Computed values

According to r²SCAN+U, MgFeGe₂O₆ (space group No. 15) (temperature: 300) has a 4-phonon to total scattering rate ratio τ_4ph⁻¹/τ_tot⁻¹ for heat-carrying modes (phonon BTE, r2SCAN+U, 300 K) of 4.0 % and a phonon mean free path at 50% cumulative lattice thermal conductivity at room temperature (BTE, r2SCAN+U) of 58.4 nm. At the r2SCAN meta-GGA level, C15 ZrZn₂ (space group No. 227) shows a volume of 17 Å³ per atom. Measurements on it find a volume of 16.86 Å³/atom (diffraction). At the Boltzmann equation in r²SCAN level, trirutile ZnSb₂O₆ (temperature: 300) shows a mean phonon thermal conductivity at room temperature calculated with the r2SCAN functional of 19.43 W m⁻¹ K⁻¹, a lowest directional κL at room temperature (r2SCAN, phonon BTE) of 19.08 W m⁻¹ K⁻¹, a lattice thermal conductivity anisotropy ratio κ_max/κ_min at room temperature (BTE, r2SCAN) of 1.06, a r2SCAN BTE mode-averaged phonon linewidth normalized by frequency at room temperature of 1.04 % and a ratio of coherence conductivity κc to total lattice thermal conductivity κL at room temperature (BTE with the r2SCAN functional) of 1.86 %. At the AMSET without the carriers' screening of phonons (r²SCAN's bands fitted to HSE06's, with spin-orbit coupling) level, Mg₄ZnSe₅ (space group No. 160) shows an electron mobility at 600 K (AMSET) of 61 cm² V⁻¹ s⁻¹, a (S²σ)_max (n-type, T = 600 K, AMSET) of 2.5 μW/(cm K²), a Seebeck coefficient calculated with AMSET at 600 K and an electron concentration of 10¹⁹ cm⁻³ of -185 μV K⁻¹, a peak dimensionless figure of merit for electron carriers at 600 K with an assumed phonon thermal conductivity κph of 0.14, a second-best-axis μn at 600 K computed with AMSET of 72 cm² V⁻¹ s⁻¹ and an electron POP scattering rate at 600 K (undoped crystal) of 125.7 per ps. At the r2SCAN meta-GGA level, the (10-11) surface of AlTi3N2 (space group P63/mmc) shows a specific surface energy of 2.0 J/m². According to r2SCAN meta-GGA, the (101̄0) face of Fe₆Ge₂Si (space group No. 189) has a work function φ of 4.6 eV. At the AMSET (on r²SCAN's bands) level, BaBi₂O₄ (space group No. 12) shows a photodiode electron mobility μn of 7.0 cm² V⁻¹ s⁻¹ and a μp in the photodiode of 4.1 cm² V⁻¹ s⁻¹. According to r2SCAN meta-GGA, AcVO₃ (space group No. 221) has a magnetization M of 0.0 μB per atom. According to Boltzmann equation in r²SCAN, with Rh's mass set to 27, BeRh₂O₄ (space group No. 62) (temperature: 300, mass of: Rh, mass: 27.0) has a wave-like tunneling fraction of the lattice thermal conductivity at room temperature from the Boltzmann transport equation in r2SCAN with the mass of one element altered of 1.00 %, a 4-phonon to total scattering rate ratio τ_4ph⁻¹/τ_tot⁻¹ for heat-carrying modes with one element's mass rescaled (phonon BTE, r2SCAN, 300 K) of 2.0 %, a mean free path Λ50 at which the normalized cumulative κ_lat reaches 0.5 (r²SCAN BTE, one element's mass modified, T = 300 K) of 142.1 nm, a r2SCAN phonon thermal conductivity in the a direction at room temperature from Boltzmann transport theory with one element's mass artificially altered of 80.76 W m⁻¹ K⁻¹, a b-direction κph at room temperature from the Peierls–Boltzmann equation at the r²SCAN level, with one element assigned a different atomic mass of 86.88 W m⁻¹ K⁻¹ and a κL along c at room temperature (r2SCAN BTE, mass of one atomic species changed) of 91.49 W m⁻¹ K⁻¹. According to r2SCAN meta-GGA, Ag₂SnTe₂Se (space group No. 36) has a ρ_calc of 5.85 g cm⁻³, a signed distance to the hull of all other phases (positive above) of 21 meV atom⁻¹ and a cohesive energy of the solid of 2.86 eV atom⁻¹. According to r2SCAN meta-GGA, Co3Ni (space group Pm-3m) has a hyperbolic window width ΔE of 0.00 eV, a metric chroma (C*) of 4, a CIE 1976 lightness (L*) of 81, a CIELAB a* of 4, a b* color value (+ yellow, − blue) of 1 and a minimum principal-axis plasma energy ħω_p,min of 7.22 eV. At the optB86b-vdW level, Si₂Te (space group No. 63) shows a volume of 26 Å³ per atom.